{"formula": "NaKCs2OI2", "sg": "Immm, no. 71", "xc": "DFT-LDA", "remark": "doubtful", "mh* (harmonic average over directions) [m₀]": 2.485}
{"formula": "ZnGeP2", "sg": "Pna21", "experiment": "ZnGeP2 (I-42d): volume = 20.05 Å³/atom (diffraction)", "xc": "r2SCAN meta-GGA", "average volume per atom [A^3/atom]": 20}
{"formula": "ZnCd3Te3S", "sg": "Pmm2, no. 25", "case": "+2% uniaxial strain along [001]", "xc": "PET-OMat-S (machine-learned potential)", "remark": "without LO-TO splitting", "maximum zone-center phonon frequency (no LO-TO splitting) [1/cm]": 236}
{"formula": "Au3Ta", "sg": "P4/mmm, no. 123", "xc": "GGA-PBEsol", "phonon resistivity ρph perpendicular to c at room temperature [μΩ·cm]": 9.085, "phonon resistivity ρph parallel to c at room temperature [μΩ·cm]": 16.18, "electron-phonon coupling constant λ": 0.364, "electronic mean free path ℓ at room temperature [nm]": 9.318}
{"formula": "KIBr2", "sg": "R-3m, no. 166", "xc": "DFT-LDA", "remark": "without LO-TO splitting", "maximum zone-center phonon frequency (no LO-TO splitting) [1/cm]": 171}
{"formula": "Cr2Ta", "sg": "Fd-3m, no. 227", "case": "+2.25% biaxial strain in the (111) plane", "xc": "LDA+SOC", "average DOS within approximately ±0.2 eV of the Fermi level [states/eV per atom]": 1.041, "strain energy Es [meV per atom]": 12.80, "average in-plane normal stress (+ tensile, − compressive) [GPa]": 7.128}
{"formula": "Al2LaSi2", "sg": "P-3m1, no. 164", "case": "+3% biaxial strain in the (0001) plane, other dimensions held", "xc": "r2SCAN meta-GGA", "min. optical phonon freq. at Γ (imag. as negative) [1/cm]": 126.0}
{"formula": "PbTl2HgCl4", "sg": "C2/m, no. 12", "case": "-2% biaxial strain in the (100) plane", "xc": "r2SCAN meta-GGA", "longest Cl bond length in the first coordination shell [angstrom]": 3.194, "out-of-plane strain ε⊥ for the (100) orientation [%]": 3.348}
{"formula": "CaNaAt3", "sg": "P6_3/mmc, no. 194", "case": "at 2 GPa", "xc": "HSE06 hybrid DFT", "theoretical band gap [eV]": 2.3}
{"formula": "Al4GaAs4Sb", "sg": "I-4m2, no. 119", "xc": "GGA-PBEsol", "remark": "without LO-TO splitting", "maximum zone-center phonon frequency (no LO-TO splitting) [1/cm]": 373}
{"formula": "tetradymite (Bi2Te2S)", "sg": "R-3m", "experiment": "band gap = 0.22 eV (polycrystal, from the Seebeck coefficient against temperature)", "xc": "vdW-DF-C09", "remark": "doubtful: the gap is so narrow that the bands may be crossed or inverted", "theoretical band gap [eV]": 0.1}
{"formula": "stannite-type SnHgCu2S4", "case": "+1% uniaxial strain along [110]", "xc": "PET-OMat-S (machine-learned potential)", "remark": "without LO-TO splitting", "maximum zone-center phonon frequency (no LO-TO splitting) [1/cm]": 319}
{"formula": "PtNiTi2Ge2", "sg": "P-4m2, no. 115", "xc": "GGA-PBEsol", "average volume per atom [A^3/atom]": 16}
{"formula": "delafossite InAgO2", "sg": "R-3m, no. 166", "case": "-1.2% uniaxial strain along [1-100]", "xc": "PET-OMat-S (machine-learned potential)", "min. optical phonon freq. at Γ (imag. as negative) [1/cm]": 78.05}
{"formula": "CuCd2As2O8", "sg": "P-1", "xc": "HSE06 hybrid DFT", "theoretical band gap [eV]": 3.6}
{"formula": "AgRhMg4", "sg": "P4/mmm, no. 123", "case": "at 1.5 GPa", "xc": "HISS+SOC", "theoretical band gap [eV]": 0.0}
{"formula": "ScNa2O6Br", "sg": "R-3, no. 148", "xc": "DD-r2SCANH", "theoretical min. direct gap [eV]": 4.118}
{"formula": "C3Ge2Si", "sg": "Imm2, no. 44", "xc": "GFN1-xTB (tight binding)", "min. optical phonon freq. at Γ (imag. as negative) [1/cm]": 148.2}
{"formula": "Ba2BN2I", "sg": "R-3m, no. 166", "xc": "GGA-PBEsol", "incompressibility [GPa]": 41}
{"formula": "Te2Se", "sg": "P6_3mc, no. 186", "case": "+3% uniaxial strain along [1-100]", "xc": "rVV10", "average volume per atom [A^3/atom]": 32}
{"formula": "Ti3CuAl2", "sg": "P3m1", "xc": "PET-OMat-S (machine-learned potential)", "incompressibility [GPa]": 99}
{"formula": "S", "sg": "P3_221, no. 154", "case": "+2.4% shear strain between [1-100] and [11-20]", "xc": "PET-OMat-S+D3(BJ) (machine-learned potential)", "min. optical phonon freq. at Γ (imag. as negative) [1/cm]": 40.31}
{"formula": "CuCNSe", "sg": "R3m, no. 160", "case": "on the lattice of CuCNS", "xc": "r2SCAN meta-GGA", "average nearest-neighbor distance [angstrom]": 1.485, "avg. 1NN shell distance (Se site) [angstrom]": 1.790}
{"formula": "In2Ag2SeS3", "sg": "C2, no. 5", "case": "+1.5% biaxial strain in the (001) plane", "xc": "HSE12", "average volume per atom [A^3/atom]": 26}
{"formula": "TiScP2", "sg": "R-3m, no. 166", "case": "at 20 GPa", "xc": "GGA-PBEsol", "average volume per atom [A^3/atom]": 14}
{"formula": "AlCuSeS", "sg": "Pm, no. 6", "xc": "DD-r2SCANH", "theoretical band gap [eV]": 4.5}
{"formula": "As2S3", "sg": "Pmn2_1, no. 31", "experiment": "As2S3 (phase not stated): band gap = 2.6 eV", "xc": "rVV10", "theoretical band gap [eV]": 1.8}
{"formula": "PbCa2SrTeSe3", "sg": "Pm, no. 6", "xc": "HSE06 hybrid DFT", "formation enthalpy [eV/atom]": -1.7}
{"formula": "TaMo2Pt", "sg": "P42/mmc", "xc": "MACE-MPA-0 (machine-learned potential)", "formation enthalpy [eV/atom]": -0.2}
{"formula": "InO", "sg": "I4/mmm, no. 139", "case": "at 2 GPa", "xc": "r2SCAN meta-GGA", "unit-cell edge length a [angstrom]": 3.897, "c lattice constant [angstrom]": 9.454, "D_calc [g cm⁻³]": 6.053, "average nearest-neighbor distance [angstrom]": 2.187, "minimum first-shell distance around In [angstrom]": 2.187, "longest In bond length in the first coordination shell [angstrom]": 2.187}
{"formula": "SrS3", "sg": "Aea2, no. 41", "xc": "SOGGA", "average volume per atom [A^3/atom]": 24}
{"formula": "Ni5GeSi", "sg": "P4/mmm, no. 123", "xc": "GGA-PBEsol", "resistivity ρ at 300 K [μΩ·cm]": 16}